First-principles data

Formula, Symmetry, Case, Functional, Remark, Result, experiment
BiSb3SeTe5, -, isolated sheet, PBE, -, EA 4.31 eV, -
CaBeTiPb2, P4/nmm, "(1 0 0) facet, slab thickness = 9.0 Å", SevenNet-0 (machine-learned potential), -, surface energy per unit area 0.53 J/m^2, -
Si4C3Ge, P-43m, "P substituting for Si, 1 in 32", PBEsol, -, N(E) within ~0.4 eV of EF 0.075 states/eV per atom, -
3C-SiC, F-43m, "neutral C vacancy, 54-atom cell", PBE, -, average nearest-neighbor outward relaxation at the defect site 0.018 Å; maximum host-atom displacement 0.018 Å, -
In2TeSe, -, isolated sheet, revTPSS, doubtful, ionisation energy 5.52 eV, -
Ga3V3N8, Pm, "Si dopant on a N site (site 3 of 8), 1/16 substitution", PET-OMat-S (machine-learned potential), -, ΔE_sub 1.16 eV, -
beta-LiAl, Fd-3m, -, r²SCAN+D4, doubtful, N(E) within ~0.4 eV of EF 0.137 states/eV per atom, -
ω-Zr, P6/mmm, "(0001) surface, 5.2 Å film", AM05, -, calculated band gap 0.00 eV, "bulk Zr (ω, P6/mmm): band gap = 0 eV (a metal, no gap)"
YAg2, I4/mmm, "(1 0 0) facet, slab thickness = 7.3 Å", LDA, -, surface energy per unit area 1.60 J/m^2, -
chalcopyrite CuGaSe2, -, "(1 1 0) facet, slab thickness = 4.0 Å", LDA, -, calculated lowest direct bandgap 1.768 eV, "bulk CuGaSe2 (chalcopyrite, I-42d): band gap = 1.7 eV (direct)"
GaPO4, I-4, -, MS2, -, calculated band gap 5.06 eV, GaPO4 (P3121): band gap = 7.1 eV
CaBi2, Cmcm, "(0 0 1) facet, slab thickness = 4.5 Å", r2SCAN, -, electron work function 3.99 eV, -
CsKBr2, R-3m, "(11-20) facet, slab thickness = 5.0 Å", SCAN, doubtful: it includes the strain energy of another functional's geometry, surface energy per unit area 0.18 J/m^2, -
CrPAs, C2/m, -, SevenNet-0 (machine-learned potential), doubtful: it relaxed to a cell whose proportions differ from the given one's by over 8%, G_Hill 41.18 GPa; Hill-averaged Young's modulus 111.3 GPa; Poisson's ratio from the Hill-averaged bulk and shear moduli 0.351; longitudinal wave speed cL in a polycrystal 5.424 km/s; aggregate shear-wave velocity VS 2.597 km/s; elastic Debye temperature θD 358.1 K, -
MgCd2O3, P3m1, -, PBEsol, -, mean atomic volume 14.8 Å^3/atom, -
wurtzite LiCl, -, "(10-10) facet, slab thickness = 13.6 Å", PBE, -, ionisation energy 7.47 eV, -
SiSn, Imm2, -, PET-OMat-S (machine-learned potential), -, formation enthalpy 0.16 eV per atom, -
Ge3Si3N8, R3, "C dopant on a N site (next to 1 Ge and 2 Si), 6.25% C substitution", PBEsol, -, calculated largest spacing between adjacent energy levels near the Fermi level 1.584 eV; calculated energy separation between the highest filled and lowest empty states 0.718 eV, -
GeSe2, Fdd2, "(0 1 0) facet, slab thickness = 9.7 Å", PBE+D3, -, EA 4.45 eV, -
InAlN2, P3m1, "neutral vacant In site (site 3 of 3), 36-site supercell", PBE, -, average nearest-neighbor outward relaxation at the defect site 0.103 Å; maximum host-atom displacement 0.230 Å, -
Cu, Fm-3m, "(111) surface, 6.2 Å film", PBEsol, -, ⟨dNN⟩ 2.499 Å; extent of the slab's atomic coordinates along the surface normal 4.061 Å; minimum interatomic distance 2.499 Å, -
Cs, Im-3m, -, PBEsol, -, mean atomic volume 108.2 Å^3/atom, "volume = 110.45 Å³/atom (5 K, diffraction)"
HgMgZn4S4Se2, Cm, -, r²SCAN+D4, -, calculated band gap 1.54 eV, -
YN, Fm-3m, "(0 0 1) facet, slab thickness = 9.6 Å", PBE, -, calculated lowest direct bandgap 0.183 eV, "bulk YN (Fm-3m): smallest direct gap = 1.45 eV (powder, optical absorption edge)"
TiZrNTe2, -, "Hf dopant on a Zr site in a sheet, 1/7 substitution", PET-OMAD-S (machine-learned potential), -, ΔE_sub 0.15 eV, -
L10 NiCu, P4/mmm, -, r2SCAN, doubtful, N(E) within ~0.2 eV of EF 1.099 states/eV per atom, -
Sn3PtSe8, P-3m1, "neutral Se vacancy (site 2 of 4), 36-atom cell", rev-vdW-DF2, doubtful, net magnetic moment of the simulation cell (spin only) 0.289 μ_B; highest spin magnetic moment among all atomic sites 0.024 μ_B, -
AlVC2, R3m, "Pb dopant on an Al site, 1/7 substitution", PBEsol, -, a-axis length 3.278 Å; unit-cell parameter c 15.49 Å; average nearest-neighbor distance at the 4-coordinate dopant site 2.224 Å; volumetric strain based on volume per atom 2.997 %, -
rock-salt ThN, Fm-3m, "(001) surface, 10.2 Å film", r²SCAN+rVV10, doubtful: it includes the strain energy of another functional's geometry, surface energy per unit area 1.45 J/m^2, -
AgCu2Sn, P-6m2, "(11-20) facet, slab thickness = 8.1 Å", r²SCAN+D3(BJ), "doubtful: the cells may differ in a second way, such as a distortion that only some of them made, so their differences needn't come from the stated change", N(E) within ~0.2 eV of EF 0.256 states/eV per atom, -
CsRbPt3S4, Fmm2, -, r2SCAN, -, hole effective mass mh* harmonically averaged over directions 1.125 m0, -
GaAlO3, R32, "neutral vacant Al site, 40-site supercell", PBEsol, -, calculated largest spacing between adjacent energy levels near the Fermi level 3.821 eV; calculated energy separation between the highest filled and lowest empty states 0.000 eV, "GaAlO3 (alloy, R-3c): band gap = 6.45 eV (film, XPS energy-loss onset)"